DFT results

| compound | space group | case | method | remark | computed energy gap [eV] | experiment |
|---|---|---|---|---|---|---|
| trigonal ordered Ga₀.₅Al₀.₅N | P3m1 | - | r2SCANh | - | 3.81 | - |
| monoclinic rubidium tellurite (Rb₂TeO₃) | C2/m | +2% biaxial (010) strain at constant perpendicular cell length | HSE06@PBE | - | 4.86 | - |
| monoclinic Ba₂Ti₂N₃F₃ | Cm | +2.4% equibiaxial strain in (010) | DFT (LDA) | - | 0.00 | - |
| triclinic Ga₃Al₃AsP₅ | P1 | shear strain of +1.5% between the [100] and [001] directions | SCAN | - | 1.76 | - |
| monoclinic ordered Sc₀.₂₅Ga₀.₅Al₀.₂₅N | Pm | - | DFT (PBE) | - | 2.39 | - |
| B20 ruthenium monosilicide | - | +3% [111] uniaxial strain | HSE06@PBE | doubtful: the step to a band edge, which was taken from another method's bands, may not hold here | 0.25 | unstrained RuSi (P213): band gap = 0.26 eV (electrical transport) |
| rhombohedral ordered Mg₀.₅Zn₀.₅O | R-3m | -3% uniaxial deformation along [0001], cell otherwise fixed | GW (G₀W₀@PBEsol) | - | 4.88 | Mg0.5Zn0.5O (alloy, P63mc): band gap = 4.5 eV (film) |
| tetragonal ordered W₀.₇₅Mo₀.₂₅O₃ | I4mm | pressure: 4 GPa | DFT (PBEsol) | - | 0.35 | - |